{"formula": "CaAg2GeS4", "sg": "I222", "xc": "PBEsol", "remark": "doubtful: the gap is so narrow that the bands may be inverted", "harmonic mean of the directional hole effective masses [m_0]": 0.385}
{"formula": "ordered Mg0.5Zn0.5S", "sg": "Pna2_1", "case": "ε_biax = +0.5% in the (001) plane", "xc": "r2SCAN+D4", "mean atomic volume [Å³ per atom]": 21.0}
{"formula": "TiCu2Al", "sg": "Fm-3m", "case": "+1% biaxial strain in the (110) plane", "xc": "r2SCAN+D3(BJ)-ATM", "mean atomic volume [Å³ per atom]": 13.4, "experimental value": "unstrained TiCu2Al (Fm-3m): volume 13.66 Å³/atom (diffraction)"}
{"formula": "CdGe2O5", "sg": "C2/c", "xc": "HSE06", "computed energy band gap [eV]": 3.58}
{"formula": "ordered PbHf0.5Ti0.5O3", "sg": "Imm2", "case": "at p = 8 GPa", "xc": "PBEsol", "lowest optical phonon frequency at Γ (imaginary shown as negative) [1/cm]": 19.99}
{"formula": "ScZrIr2", "sg": "Fm-3m", "xc": "SevenNet-l3i5 (machine-learned potential)", "mean atomic volume [Å³ per atom]": 17.6}
{"formula": "Y2NBr3", "sg": "C2/m", "xc": "LDA", "mean atomic volume [Å³ per atom]": 23.9}
{"formula": "Cd3GeN", "sg": "Pm-3m", "xc": "PBEsol", "DOS within ~0.2 eV of EF [states/eV per atom]": 0.467, "arithmetic mean of the Voigt and Reuss shear moduli [GPa]": 11.88, "E_VRH [GPa]": 34.01, "elastic constant C11 [GPa]": 98.98, "elastic constant C12 [GPa]": 74.37, "elastic constant C44 [GPa]": 11.61}
{"formula": "Sc2SeSCl2", "sg": "Pmm2", "xc": "LC-ωPBE", "remark": "doubtful: it includes the strain energy of another functional's geometry", "mixing energy relative to ScSCl and ScSeCl in the Pmmn structure [meV/atom]": 10.32}
{"formula": "Sr2Mg2PdPtSi4", "sg": "C222", "case": "+2.25% biaxial strain parallel to (100), zero out-of-plane strain", "xc": "r2SCAN+SOC", "DOS within ~0.2 eV of EF [states/eV per atom]": 0.317, "strain energy [meV/atom]": 12.29, "average in-plane normal stress (+ tensile, − compressive) [GPa]": 4.236}
{"formula": "AgInSn", "sg": "I4mm", "xc": "PBEsol", "heat of formation [eV/atom]": 0.01}
{"formula": "InGaBAlP4", "sg": "Pm", "case": "-3.6% uniaxial strain along [001], other dimensions held", "xc": "HSE06", "remark": "without LO-TO splitting", "maximum zone-center phonon frequency (no LO-TO splitting) [1/cm]": 687}
{"formula": "KNa2As (potassium sodium arsenide)", "sg": "R3m", "xc": "PBEsol", "bulk modulus B0 [GPa]": 14}
{"formula": "TiTa2W3N6 (titanium tantalum tungsten nitride)", "sg": "P3m1", "xc": "PET-OMat-S (machine-learned potential)", "remark": "without LO-TO splitting", "maximum zone-center phonon frequency (no LO-TO splitting) [1/cm]": 620}
{"formula": "intermetallic Fe3Al2Sn", "sg": "P-3m1", "xc": "PET-OMat-S (machine-learned potential)", "arithmetic mean of the Voigt and Reuss shear moduli [GPa]": 79.63, "E_VRH [GPa]": 203.9, "elastic constant C11 [GPa]": 275.7, "elastic constant C12 [GPa]": 102.8, "elastic constant C13 [GPa]": 89.53, "elastic constant C33 [GPa]": 278.3}
{"formula": "ordered AgGeSiAs2.5P0.5", "sg": "P1", "xc": "r2SCAN", "bulk modulus B0 [GPa]": 70}
{"formula": "ordered Mg0.5Cd0.5S", "sg": "P-4m2", "case": "ε_biax = -2.4% in the (001) plane", "xc": "PBEsol", "strain energy [meV/atom]": 4.422, "average in-plane normal stress (+ tensile, − compressive) [GPa]": -1.258}
{"formula": "InSbS3", "sg": "C2/m", "case": "ε_biax = -1% in the (100) plane", "xc": "HSE06+D3(BJ)", "remark": "without LO-TO splitting", "maximum zone-center phonon frequency (no LO-TO splitting) [1/cm]": 340}
{"formula": "Li5GaO4 (pentalithium gallate)", "sg": "P2/m", "xc": "HSE06", "ρ_calc [g/cm^3]": 3.434, "mean distance to the closest neighbouring atom [Å]": 1.883, "unit-cell edge length a [Å]": 5.023, "b lattice parameter [Å]": 3.106, "lattice parameter c [Å]": 5.225, "β angle of the conventional unit cell [deg]": 92.60}
{"formula": "MgAgInTe3 (magnesium silver indium telluride)", "sg": "Cm", "xc": "PET-OMat-S (machine-learned potential)", "mean atomic volume [Å³ per atom]": 35.0}
{"formula": "intermetallic TaCoNi", "sg": "Imma", "xc": "HSE06", "polycrystalline transverse sound velocity [km s⁻¹]": 2.926, "Debye temperature (elastic) [K]": 420.2}
{"formula": "K2ZnGeCl6", "sg": "R3", "case": "ε_biax = +1.5% in the (10-10) plane", "xc": "B3LYP", "computed energy band gap [eV]": 5.20}
{"formula": "B7NP6", "sg": "I-4m2", "xc": "r2SCAN+rVV10", "mean atomic volume [Å³ per atom]": 10.8}
{"formula": "Sb2GeO5", "sg": "Cmc21", "xc": "PBEsol", "polycrystalline transverse sound velocity [km s⁻¹]": 2.370, "Debye temperature (elastic) [K]": 325.4}